Simulation summary

Within HSE06@PBE, SnGeSTe in Cm is found to have a calculated energy band gap of 0.68 eV. Within GGA-PBE, GaAl<sub>3</sub>P<sub>4</sub> in P-43m is found to have a calculated energy band gap of 1.66 eV. Within GGA-PBE, a sheet of BN in P-6m2 (3 layers) is found to have a calculated energy band gap of 4.41 eV. In the lab, BN (P-6m2) shows an optical gap of 6.15 eV (nanostructure, 1 layer, 4 K, deep-UV reflectance contrast). A (10-10)-oriented surface of Mo<sub>3</sub>CP<sub>2</sub> in R32 (6.2 Å thick) was studied in r²SCAN, where its calculated energy band gap equals 0.00 eV. Within r²SCAN, CrNbO4 in I-4m2 (remark: doubtful) is found to have a calculated energy band gap of 0.46 eV. In experiments on CrNbO4 (alloy, P42/mnm), the band gap is 2.39 eV (UV-vis diffuse reflectance). Within GGA-PBEsol, a (110)-oriented surface of GaP (7.8 Å thick) is found to have a calculated energy band gap of 1.22 eV. When bulk GaP (F-43m) is measured, the band gap is 2.26 eV (approximate). A sheet of BiSbTe3 in R3m (3 layers) was studied in HSE06@PBE, where its calculated energy band gap equals 0.56 eV. A (010)-oriented surface of ZnMg<sub>3</sub>O<sub>4</sub> in C2/m (7.5 Å thick) was studied in PBEsol+D3(BJ), where its calculated energy band gap equals 1.42 eV. Within GGA-PBEsol, Zn<sub>3</sub>CdMg<sub>2</sub>O<sub>6</sub> in Cm is found to have a calculated energy band gap of 0.95 eV. GeBi<sub>2</sub>S<sub>2</sub>Te<sub>2</sub> in R3m was studied in HSE (remark: doubtful: the gap is so narrow that the bands may be crossed or inverted), where its calculated energy band gap equals 0.10 eV. Within LDA, a free-standing 2D crystal of MoTe<sub>2</sub> is found to have a calculated energy band gap of 1.25 eV. A sheet of Ge4S2SeTe in Pm (1 layer) was studied in HSE06@PBE, where its calculated energy band gap equals 0.66 eV. The (10-10) surface of PbCa2F6 in P-3m1 (10.3 Å film) was studied in PBE0@PBE, where its calculated energy band gap equals 6.78 eV. BiSc<sub>2</sub>Li<sub>4</sub>SbS<sub>8</sub> in P-1 was studied in LAK, where its calculated energy band gap equals 1.47 eV. Within revPBE+D3(BJ), a (010)-oriented surface of AlGaLi<sub>2</sub>O<sub>4</sub> in C2/m (4.3 Å thick) is found to have a calculated energy band gap of 1.97 eV. The (100) surface of Fe3Co2Ni in Cmmm (5.7 Å film) was studied in GGA-PBE, where its calculated energy band gap equals 0.00 eV. A (100) film of NbAl3 (about 8 Å thick, with Ni for the outermost Al) was studied in GGA-PBE, where its calculated energy band gap equals 0.00 eV. Within PBE+D3(BJ), a (11-20)-oriented surface of AlInO<sub>3</sub> in R3c (10.3 Å thick) is found to have a calculated energy band gap of 1.89 eV. A free-standing 2D crystal of SnHfS<sub>2</sub>Se<sub>2</sub> in Pm (2-layer slab) was studied in HSE (remark: doubtful: the step to a band edge, which was taken from another method's bands, may not hold here), where its calculated energy band gap equals 0.26 eV. NbTaLi<sub>2</sub>O<sub>6</sub> in C2 was studied in HSEsol, where its calculated energy band gap equals 5.32 eV. Within GGA-PBEsol, a film, in (100) orientation, of NiPdGeSi (~8 Å thick, indexed on the ordered crystal's axes, outermost Ge replaced by Ta) is found to have a calculated energy band gap of 0.00 eV. A free-standing 2D crystal of Janus PtSSe in P3m1 (2-layer slab) was studied in LDA, where its calculated energy band gap equals 0.32 eV. Within HSE06@PBE, a (11-20)-oriented surface of AlGa<sub>2</sub>As<sub>3</sub> in P3m1 (10.0 Å thick) is found to have a calculated energy band gap of 1.42 eV. Within HSE, PbSiGe<sub>3</sub>C<sub>5</sub> in R3m is found to have a calculated energy band gap of 1.21 eV. Within HSE06@PBE, a (001)-oriented surface of ZnAs in Pbca (7.6 Å thick) is found to have a calculated energy band gap of 1.39 eV. As measured, bulk ZnAs (Pbca) has a band gap of 0.9 eV (diffuse reflectance). Within GGA-PBE, Ta<sub>4</sub>C<sub>3</sub>N in Fmm2 is found to have a calculated energy band gap of 0.00 eV. Within LDA, a free-standing 2D crystal of TiHf<sub>3</sub>Se<sub>8</sub> in C2/m (thickness 1 layer) is found to have a calculated energy band gap of 0.00 eV. K2Na2OI2 in I4/mmm was studied in LDA, where its calculated energy band gap equals 1.26 eV. Within LDA, a free-standing 2D crystal of WTaTe<sub>2</sub>S<sub>2</sub> is found to have a calculated energy band gap of 0.00 eV. Within HSE06@PBE, the (100) surface of HfZrO4 in Pmmn (3.6 Å film) is found to have a calculated energy band gap of 5.53 eV. A free-standing 2D crystal of MoSeTe in P-3m1 (thickness 1 layer) was studied in GLLB-SC, where its calculated energy band gap equals 1.87 eV. A (11-20)-oriented surface of InN (7.0 Å thick) was studied in HSE, where its calculated energy band gap equals 1.31 eV. Measurements on bulk InN (wurtzite, P63mc) find a band gap of 0.7 eV (298 K, approximate).